Computed values

- SiSe2 (P-3m1), on the lattice of SiS2: rVV10 (remark: without LO-TO splitting) top optical phonon 480 cm-1; vs measured: unstrained SiSe2 (bulk chain structure of edge-sharing tetrahedra, Ibam): highest zone-centre phonon 515 cm⁻¹ (Raman)
- Cu₂InAlTeSe₃ (P1): MACE-MPA-0+D3(BJ) (machine-learned potential) (remark: without LO-TO splitting) top optical phonon 327 cm-1
- intermetallic CoSn₄ (Ccce), using the AuSn₄ cell parameters: r2SCAN (remark: doubtful; without LO-TO splitting) top optical phonon 167 cm-1
- CaMgPH (R-3m), -1% biaxial strain in the (11-20) plane: PBEsol (remark: without LO-TO splitting) top optical phonon 1132 cm-1